crystal	space group	case	observed	theory	remark	result
monoclinic indium scandium aluminum oxide (In<sub>2</sub>ScAlO<sub>6</sub>)	C2/m	-	-	HSE06	-	computed smallest valence-to-conduction band gap at the same k-point 3.244 eV; hole effective mass m<sub>h</sub>* harmonically averaged over directions 1.481 m₀
trigonal cesium rhenium fluoride (Cs<sub>2</sub>ReF<sub>6</sub>)	P-3m1	-	-	PBEsol	-	single-crystal elastic constant C44 10.80 GPa; largest on-site spin moment 2.326 μ_B; Hill-averaged Poisson ratio 0.299; longitudinal sound speed in the polycrystalline material 2.627 km s⁻¹; transverse elastic wave velocity in the polycrystal 1.407 km s⁻¹; Θ<sub>D</sub> (elastic) 176.6 K
Y2PdMn3Al4	P-4m2	-	-	HSE06	-	N(E) within ~0.2 eV of E<sub>F</sub> 0.356 states/eV per atom; spin polarization around the Fermi energy 29.12 %; largest on-site spin moment 4.292 μ_B
tetragonal intermetallic FeIr<sub>3</sub>Ga<sub>2</sub>	P4/mmm	-	-	SevenNet-0 (machine-learned potential)	-	single-crystal elastic constant C11 263.7 GPa; single-crystal elastic constant C12 265.5 GPa; single-crystal elastic constant C13 210.3 GPa; single-crystal elastic constant C33 295.4 GPa; single-crystal elastic constant C44 48.87 GPa
orthorhombic intermetallic CaIrIn	Pnma	-	-	vdW-DF-cx	-	mean atomic volume 21.6 Å³ per atom
rhombohedral aluminum molybdenum oxide (Al<sub>6</sub>MoO<sub>12</sub>)	R-3	-	-	evGW0@r²SCAN	-	computed E<sub>gap</sub> 4.67 eV
monoclinic intermetallic Pt<sub>3</sub>AgCu<sub>4</sub>	P2/m	-	-	WC	-	N(E) within ~0.2 eV of E<sub>F</sub> 0.399 states/eV per atom
orthorhombic ordered Hf<sub>2</sub>Fe<sub>2</sub>CuRhAl<sub>0.5</sub>In<sub>1.5</sub>	Fmm2	ε<sub>biax</sub> = -0.5% in the (001) plane	-	PBEsol	-	unit-cell edge length a 8.709 angstrom; b 8.736 angstrom; length of lattice vector c 12.64 angstrom; density ρ 11.34 g/cm³; average distance from each atom to its closest neighbor 2.631 angstrom; shortest Al nearest-neighbour distance 2.565 angstrom
PtNi4In	P-6m2	-	-	LDA	doubtful: the smearing may have much effect on the result	N(E) within ~0.2 eV of E<sub>F</sub> 1.667 states/eV per atom; largest on-site spin moment 0.001 μ_B
monoclinic ordered InHf<sub>0.5</sub>Zr<sub>0.5</sub>F<sub>5</sub>	Cm	-	-	r2SCAN	-	computed smallest valence-to-conduction band gap at the same k-point 3.751 eV
ZrTa2Ti3Sn3	Amm2	on the lattice of Hf2ZrTi3Sn3	-	PET-MAD-S 1.6 (machine-learned potential)	-	arithmetic mean of the Voigt and Reuss shear moduli 34.90 GPa; Hill-averaged Young's modulus 94.22 GPa; Hill-averaged Poisson ratio 0.350; longitudinal sound speed in the polycrystalline material 4.219 km s⁻¹; transverse elastic wave velocity in the polycrystal 2.027 km s⁻¹; Θ<sub>D</sub> (elastic) 247.1 K
CoPd	Pmma	-1.5% biaxial strain in the (001) plane	unstrained CoPd (alloy, Fm-3m): saturation moment per atom = 1.165 μB (magnetic induction)	LDA	-	net magnetic moment μ 1.09 μ_B/atom
tetragonal intermetallic Mg<sub>2</sub>GdAg	I4/mmm	P = 4.5 GPa	-	PBEsol+U+SOC	-	N(E) within ~0.4 eV of E<sub>F</sub> 0.419 states/eV per atom; largest on-site spin moment 7.011 μ_B; magnitude of the largest atomic orbital magnetic moment 0.011 μ_B
monoclinic Pb3 S1 Se1 Sn1 Te2	Pm	Pm-type order, 40% pairs of dissimilar atoms	-	r2SCAN	-	computed E<sub>gap</sub> 0.75 eV
tetragonal Ba2 Ge1 O6 Zr1	P4/mmm	P4/mmm-type order, 67% pairs of dissimilar atoms	-	HSE06	-	mean atomic volume 13.2 Å³ per atom
triclinic strontium selenide (Sr<sub>2</sub>Se<sub>3</sub>)	P-1	-	-	PBEsol	doubtful	mean clamped-ion dielectric constant 7.980; mean long-wavelength refractive index 2.825
hexagonal intermetallic PtNi<sub>7</sub>	P-6m2	-	-	HSE06	doubtful: the cells may be in different spin or electronic states, so their differences needn't come from the stated change	net magnetic moment μ 0.79 μ_B/atom
Ti2FePt	P4/mmm	-	-	PBEsol	-	E<sub>form</sub> -0.65 eV per atom
hexagonal titanium palladium sulfide (TiPdS<sub>2</sub>)	P-6m2	-	-	RPA@r²SCAN	-	E<sub>form</sub> -1.02 eV per atom
orthorhombic Ba3 O9 Ru1 Ti1 Zr1	Amm2	-	-	HSE06	-	computed E<sub>gap</sub> 0.00 eV
triclinic As1 Be1 P1 Rb4	P1	-	-	HSE06	-	E<sub>form</sub> -0.42 eV per atom
MgHfRh4Zn2	I4mm	-	-	PBEsol	-	N(E) within ~0.4 eV of E<sub>F</sub> 0.368 states/eV per atom; energy measured from that of the P4/mmm ordering with an unlike-pair fraction of 100% -3.004 meV atom⁻¹
NaCl-type RaO	-	-	-	HSEsol	-	Hill-averaged Poisson ratio 0.301; longitudinal sound speed in the polycrystalline material 3.683 km s⁻¹; transverse elastic wave velocity in the polycrystal 1.965 km s⁻¹; Θ<sub>D</sub> (elastic) 231.2 K
orthorhombic Au2 Se3 Si1	Cmc2<sub>1</sub>	-	-	EV93	-	computed smallest valence-to-conduction band gap at the same k-point 1.818 eV